Simulation summary

At the DFT (r2SCAN) level, H4MnAs3NS6 (R3, no. 146) shows a largest on-site spin moment of 4.441 μB.
According to LDA (VWN), Rb3FeH6 (Fm-3m, no. 225) has a largest on-site spin moment of 1.060 μB.
At the mBJ level, beta-O (R-3m, no. 166) shows a largest on-site spin moment of 0.890 μB.
At the MS-B86bl level, BiFeO3 (R3m, no. 160) shows a largest on-site spin moment of 4.138 μB. Measurements on BiFeO3 (R3c) find an ordered moment of 3.9 μB (for Fe, give or take 0.2, including the spin that spreads onto neighbouring oxygen, at 5 K, by inelastic neutron scattering, on a single crystal).
According to CAM-B3LYP, CaCoF5 (C2/m, no. 12) has a largest on-site spin moment of 3.311 μB.
At the hybrid DFT (HSE06) level, Sc3FeS6 (R-3, no. 148) (spin-polarized, FM) shows a largest on-site spin moment of 2.329 μB.
According to DFT (LDA), Na2InNiF8 (P2/m, no. 10) has a largest on-site spin moment of 0.771 μB.
According to DFT (r2SCAN), Rb2MnI6 (Fm-3m, no. 225) has a largest on-site spin moment of 3.750 μB.
According to hybrid DFT (HSE06), TiGaO3 (R3c, no. 161) has a largest on-site spin moment of 0.887 μB.
According to vdW-DF2, C30H15IN9 (P1, no. 1) (pressurized to 2 GPa) (remark: doubtful: the cell isn't fully relaxed) has a largest on-site spin moment of 0.072 μB.
According to r²SCAN+rVV10, MnPdSeS3 (Cm, no. 8) has a largest on-site spin moment of 3.180 μB.
According to hybrid DFT (HSE06), Sr2CoN2O8 (C2/m) (at 8 GPa) has a largest on-site spin moment of 0.897 μB.
According to MVS, Li3CuF6 (R3, no. 146) has a largest on-site spin moment of 1.166 μB.
According to hybrid DFT (HSE06), scheelite-type GdAsO4 (at the lattice parameters of GdTaO4) has a largest on-site spin moment of 6.959 μB.
According to DFT (LDA), UFeGa5 (I4/mmm, no. 139) has a largest on-site spin moment of 1.155 μB.
According to DFT (r2SCAN), CaFeSb2O6 (R3, no. 146) (at the lattice parameters of CaFeBi2O6) has a largest on-site spin moment of 3.680 μB and a median energy of optical transitions of 5.292 eV.
At the PBEsol+SOC level, LiFeBr2I2 (C2, no. 5) shows a largest on-site spin moment of 3.584 μB and a max. abs. orbital moment on a single atom of 0.098 μB.
At the PBEsol+U level, Gd2CN2O2 (P-3m1, no. 164) (-0.75% biaxial strain parallel to (0001)) shows a largest on-site spin moment of 6.848 μB.
According to hybrid DFT (HSE06), SrMnBi2 (I-4m2, no. 119) (pressurized to 6 GPa) has a largest on-site spin moment of 4.406 μB. In experiments on SrMnBi2 (I4/mmm), the ordered moment is 3.75 μB (for Mn, at 10 K, by neutron diffraction, on a single crystal).
According to DFT (r2SCAN), PbVO3 (P2_1/m, no. 11) (spin-polarized, FM) has a largest on-site spin moment of 0.794 μB.
At the hybrid DFT (HSE06) level, Sr2IrInO6 (C2/m) (+1.5% biaxial strain in the (001) plane, other dimensions held) shows a largest on-site spin moment of 1.268 μB.
At the SCAN0 level, NiCr2SnO6 (R3) shows a largest on-site spin moment of 2.917 μB.
According to hybrid DFT (HSE06), Cd4MnS4Se (I-4, no. 82) (spin-polarized, FM) has a largest on-site spin moment of 4.466 μB.
At the PBE+U level, Ba2SrV3O9 (P1) shows a largest on-site spin moment of 1.790 μB.
According to DFT (PBEsol), CeVO4 (C2/c) (on the lattice of CeNbO4) has a largest on-site spin moment of 0.722 μB.
According to OFR2, GdHO2 (P2_1/m, no. 11) has a largest on-site spin moment of 6.649 μB.
According to mTASK, TlNiAlF6 (P312, no. 149) (biaxially strained by +3.6% in the (0001) plane, cell otherwise fixed) has a largest on-site spin moment of 1.828 μB.
According to r²SCAN+SOC, PbMn2Cl6 (P-31m, no. 162) has a largest on-site spin moment of 4.502 μB and a max. abs. orbital moment on a single atom of 0.005 μB.
At the hybrid DFT (HSE06) level, VTe2 (P6_3mc, no. 186) (pressurized to 0.5 GPa) (remark: doubtful) shows a largest on-site spin moment of 1.812 μB.
According to DFT (r2SCAN), CsRbMnCl4Br2 (I-4m2) (on the lattice of CsKMnCl4Br2) has a largest on-site spin moment of 3.134 μB.
At the DFT (r2SCAN) level, KCrSe2 (R-3m, no. 166) shows a largest on-site spin moment of 2.954 μB.
At the MS1 level, KNdSe2 (R-3m, no. 166) (remark: not the ground state) shows a largest on-site spin moment of 2.657 μB.